Simulation summary

ordered Ga0.5Al0.5P (space group R3m); GFN1-xTB (tight binding); volume: 22 Å³/atom
Mg3STe2 (space group Cc), -1.5% biaxial strain in the (001) plane; PET-MAD-S 1.6 (machine-learned potential); volume: 29 Å³/atom
BiInO2Y6 (space group Fm-3m), -0.5% uniaxial strain along [110]; DFT (r2SCAN); volume: 22 Å³/atom
F8InPd2 (space group C2/m); DFT (r2SCAN); volume: 14 Å³/atom
IrKSe2 (space group P-3m1); MACE-MPA-0 (machine-learned potential); volume: 24 Å³/atom
ordered MgS0.5Te0.5 (space group R3m); PET-OMat-S (machine-learned potential); volume: 28 Å³/atom
Ba2CaCdSr (space group P4/mmm); PET-OMat-S (machine-learned potential); volume: 55 Å³/atom
Y3PS2 (space group Immm); hybrid DFT (HSE06); volume: 21 Å³/atom
AsSbSr2Zn (space group P21/m); MACE-MPA-0 (machine-learned potential); volume: 32 Å³/atom
Cu2InRh3 (space group P4/mmm); DFT (PBEsol); volume: 14 Å³/atom
TiVGe (space group Pmm2); DFT (PBEsol); volume: 15 Å³/atom
B2Co3Sc (space group P6/mmm); GAM; volume: 10 Å³/atom; vs expt.: volume 10.27 Å³/atom (diffraction)
NbRh2W3 (space group Fmm2); PET-MAD-S 1.6 (machine-learned potential); volume: 16 Å³/atom
ordered Mg0.25Cd0.5Hg0.25Te (space group P-42m); hybrid DFT (HSE06); volume: 35 Å³/atom
Cs4Sb2Zn (space group R-3m); DFT (LDA); volume: 47 Å³/atom
GaSiTi (space group Cmcm), -2.4% biaxial strain in the (001) plane; DFT (PBEsol); volume: 14 Å³/atom